Compound; Space group; System; Theory; Remark; Result; experiment
(100)-oriented rutile HfO₂ surface; -; 9.6 Å slab; HSE06@PBE; -; E_vac − E_CBM 2.84 eV; HfO2 (phase not stated): electron affinity = 2.7 eV
monoclinic MoSeTe; Pm, no. 6; Br dopant on a Se site (site 1 of 4), on 1 of 8 sublattice sites; rev-vdW-DF2; -; density of states within about 0.4 eV of the Fermi energy 0.349 states/eV per atom; -
monoclinic SrCaC₂H₄O₆Cl₂; Cm, no. 8; -; MACE-MPA-0 (machine-learned potential); -; incompressibility 32 GPa; -
rock-salt ZrN; Fm-3m; -; DFT-LDA; -; density of states within about 0.4 eV of the Fermi energy 0.307 states/eV per atom; -
(110)-oriented Pd surface; -; 6.9 Å slab; PBE+rVV10L; doubtful: the average over energy may be far from the value at the Fermi level itself, and can even change the other way; density of states within about 0.2 eV of the Fermi energy 2.247 states/eV per atom; -
Si₃N₄; -; film, in (0001) orientation,, thickness of about 7 Å, with substitution of the outermost N by As; HSE06@PBE; -; E_vac − E_CBM 3.94 eV; -
2H-WTe₂; -; 2D form, thickness of 2 layers; DFT-LDA; -; calculated band gap E_g 1.01 eV; WTe2 (Pmn21): band gap = 0.07 eV (nanostructure, 1 layer, micro-focus laser ARPES at 30-40 K)
InGa2As3; Cmc21; (110) surface, 4.0 Å film; DFT (PBE); doubtful: it includes the strain energy of another functional's geometry; specific surface energy 0.37 J m-2; -
2H-MoS2; P63/mmc; Bi substituting for S, under +3.6% of biaxial strain in the (0001) plane, 1 in 16; DFT (PBEsol); doubtful: the moment doesn't fit the electron count, so bands are partly filled on this k-mesh; "net spin magnetization integrated over the cell 0.812 Bohr magnetons; largest local spin magnetic moment μ_spin 0.207 Bohr magnetons"; -
filled skutterudite EuOs₄Sb₁₂; -; neutral Sb vacancy defect, 34-atom cell, chemical potentials of the pure elements; MACE-MPA-0 (machine-learned potential); -; ΔE_f 2.51 eV; -
KMnP; P4/nmm; (100) surface, 3.8 Å film; DFT (PBE); not the ground state; "density of states within about 0.2 eV of the Fermi energy 0.561 states/eV per atom; DOS spin polarization near E_F -25.08 %; largest local spin magnetic moment μ_spin 2.924 Bohr magnetons"; -
1T-TaS₂; -; Se dopant on a S site, on 1 of 18 sublattice sites; PET-MAD-S 1.6 (machine-learned potential); doubtful: it includes the strain energy of another functional's geometry; ΔE_sub 0.46 eV; -
orthorhombic TiPtSi₂; Pmn2₁, no. 31; -; optB88-vdW; -; density of states within about 0.2 eV of the Fermi energy 0.430 states/eV per atom; -
MgO; -; film, in (110) orientation,, thickness of about 12 Å, with substitution of the outermost Mg by Zn; TPSS; -; E_vac − E_CBM 4.20 eV; -
BiTeI; P3m1; sheet, 1 layer; PBE+D3(BJ); -; "average nearest-neighbor distance 3.116 angstrom; out-of-plane distance between the outermost atoms 3.823 angstrom; unit-cell parameter a 4.333 angstrom"; -
trigonal Zn₆S₄SeTe; P3m1, no. 156; -; HSE06@PBE; -; "calculated largest energy gap near the Fermi level 1.097 eV; calculated occupied-unoccupied gap 1.097 eV"; -
zinc-blende SnC; F-43m; neutral Sn vacancy, 32-atom cell, Sn-rich; DFT (PBE); -; ΔE_f 5.97 eV; -
monoclinic HfSSe; C2/m, no. 12; -; HSE06@PBE; -; calculated direct gap E_g,dir 1.232 eV; -
cubic BAl₃N₄; P4̄3m, no. 215; -; PBE+D3(BJ); -; "calculated largest energy gap near the Fermi level 3.388 eV; calculated occupied-unoccupied gap 3.388 eV"; -
rhombohedral PbSnSeTe; R3m, no. 160; Cl dopant on a Se site, 14.3% Cl-doped; DFT (PBEsol); -; calculated occupied-unoccupied gap 0.000 eV; -
monoclinic ZnWO₄; -; -; MACE-MPA-0 (machine-learned potential); -; cell volume per atom 11.6 Å³ per atom; volume = 11.03 Å³/atom (diffraction)
(101̄0)-oriented rhombohedral TaCu surface; R3̄m, no. 166; 5.6 Å slab; EAM (force field); -; specific surface energy 2.03 J m-2; -
Li3Mo2AlO6; C2/m; (100) surface, 9.0 Å film; DFT (PBE); -; vacuum work function 4.00 eV; -
Fe4Ni; Fmmm; -; DFT (PBEsol); -; magnetization M 1.90 μB per atom; Fe0.8Ni0.2 (alloy): saturation moment per atom = 2.22 μB
monoclinic ThFe₄Al₈; C2/m, no. 12; neutral Fe antisite on the Al site (14-fold site), supercell size: 26 atoms; r2SCAN meta-GGA; -; "average displacement of first-nearest-neighbor atoms away from the defect site -0.026 angstrom; largest displacement of a host atom 0.040 angstrom"; -
GaN; -; -; r2SCAN meta-GGA; -; "mean high-frequency relative permittivity 5.586; direction-averaged n(0) 2.364"; electronic permittivity = 5.35, refractive index = 2.32 (at 1550 nm)
trigonal SnPtSe₄; P3̄m1, no. 164; neutral Sn antisite on the Se site (next to 3 Sn), 24-atom cell, chemical potentials of the pure elements; PBE+D3(BJ); doubtful: it relaxed to a cell whose proportions differ from the given one's by over 8%; ΔE_f 0.99 eV; -
monoclinic Ba₂SrTi₃O₉; Pm, no. 6; -; r2SCAN meta-GGA; -; "unit-cell parameter a 5.664 angstrom; cell length b 3.955 angstrom; cell parameter along the c axis 8.923 angstrom"; -
(110)-oriented orthorhombic MgTa₂O₆ surface; Pmn2₁, no. 31; 8.9 Å slab; DFT (PBEsol); -; "average nearest-neighbor distance 1.873 angstrom; z_max − z_min of the slab's atomic positions 9.450 angstrom; smallest interatomic separation 1.726 angstrom"; -
SiGeO4; P1; -; r2SCAN+D3(BJ)-ATM; -; "highest Γ-point phonon frequency of the simulation cell 1119 cm⁻¹; mixing enthalpy with respect to P1 SiO₂ and P1 GeO₂ 7.870 meV atom⁻¹"; -
(101)-oriented tetragonal ordered Ba₀.₅Sr₀.₅Cl₂ surface; P4/mmm, no. 123; 16.3 Å slab; HSE06@PBE; -; E_vac − E_CBM 1.60 eV; -
orthorhombic MoVS₄; Pmma, no. 51; -; PBE+D3(BJ); -; "unit-cell parameter a 11.73 angstrom; cell length b 3.142 angstrom; cell parameter along the c axis 5.455 angstrom; density 4.544 g/cm^3; average nearest-neighbor distance 2.350 angstrom; average spacing between adjacent layers 5.867 angstrom"; -